Simulation summary

[DFT (r2SCAN)] Sr2AlVO6 (No. 225): electronic permittivity = 5.55, lowest optical vibration at Γ = 131 cm⁻¹, highest vibration at Γ, with the longitudinal shift = 813 cm⁻¹, mean frequency of the polar vibrations = 232 cm⁻¹
[DFT (r2SCAN)] Li3VO4 (No. 31): electronic permittivity = 3.06, lowest optical vibration at Γ = 145 cm⁻¹, highest vibration at Γ, with the longitudinal shift = 941 cm⁻¹, mean frequency of the polar vibrations = 449 cm⁻¹
[DFT (r2SCAN)] YP2O6F (I212121): electronic permittivity = 2.54, lowest optical vibration at Γ = 36 cm⁻¹, highest vibration at Γ, with the longitudinal shift = 1365 cm⁻¹
[DFT (r2SCAN)] cubic ZrO2: electronic permittivity = 5.32, lowest optical vibration = 245 cm⁻¹, highest vibration at Γ, with the longitudinal shift = 666 cm⁻¹, largest principal refractive index = 2.31, largest principal Born charge of Zr = 5.69 e [expt.: electronic permittivity = 4.8 (cubic)]
[DFT (r2SCAN)] KSbP2S6 (No. 4): electronic permittivity = 5.79
[DFT (r2SCAN)] tellurite (TeO2): electronic permittivity = 4.84 [expt.: TeO2 (alpha, tetragonal paratellurite, P41212): electronic permittivity = 5.38 (single crystal, along c, 300 K, FT-IR reflectance)]
[DFT (r2SCAN)] PbBeF4 (No. 62): electronic permittivity = 2.73, lowest optical vibration at Γ = -50 cm⁻¹, highest vibration at Γ, with the longitudinal shift = 931 cm⁻¹
[DFT (r2SCAN)] Hg3Te2Br2 (No. 199): electronic permittivity = 6.81